DFT results

Crystal  Space group  System  Theory  E_form [eV atom⁻¹]  expt.
rhombohedral SrIn4  R-3m  -  r2SCAN  -0.27  -
triclinic Cs3Fe3Ru2O12  P1  -  r2SCAN+U  -1.45  -
orthorhombic Lu2BeB2C2  Cmmm  -  r2SCAN  -0.52  -
tetragonal calcium tungstate (CaWO4)  I41/a  -  r2SCAN+U  -2.81  formation enthalpy = -2.835 eV/atom (tetragonal)
monoclinic Rb3(OH)3·2H2O  Pm  -  r2SCAN  -1.30  -
monoclinic LaYAl2O6  C2/c  no spin  PBE  -3.27  -
Pb6Nb2S11  P-3  -  r2SCAN  -0.71  -
tetragonal Na14Bi5  I-4  -  r2SCAN  -0.48  -
hexagonal RaBa2Lu2UO9  P63/mmc  -  r2SCAN  -3.43  -
monoclinic CoMn(TeO3)2  Cm  -  r2SCAN+U  -1.37  -
NaLiWO4  R-3  -  HSE06  -2.22  -
calcite-type VBO3  R-3c  -  PBE  -2.30  -
tetragonal Ca4P2O  I4/mmm  -  vdW-DF-cx  -1.80  -
orthorhombic tetraphosphorus tetrasulfide (P4S4)  Cmc21  -  r2SCAN+D4  -0.14  P4S4 (phase not stated): formation enthalpy = -170.5 kJ/mol (298 K)
monoclinic Li2HgCr2O8  C2/m  -  r2SCAN  -1.73  -
orthorhombic SrBiO2Br  Cmmm  -  r2SCAN+rVV10  -2.16  -
tetragonal thorium nitride bromide (ThNBr)  P4/nmm  no spin  r2SCAN+rVV10  -2.27  -
orthorhombic strontium disilicide (SrSi2)  Cmmm  -  r2SCAN  -0.38  SrSi2 (I41/amd): formation enthalpy = -120.9 kJ/mol (298 K, Knudsen effusion mass spectrometry and weight loss)
monoclinic BaCu2Mn2S4  P2/m  -  r2SCAN  -1.12  -
orthorhombic MgMn2(BO3)2  P21212  -  r2SCAN+U  -2.55  -
cubic Mg2IrH7  Fm-3m  -  PBE  -0.17  -
triclinic CoCr2O8  P-1  -  r2SCAN+U  -1.29  -
hexagonal Ti2InC  P63/mmc  -  r2SCAN+rVV10  -0.81  -
monoclinic Tl2Cu3Pd2PtO8  C2/c  -  r2SCAN+rVV10  -0.75  -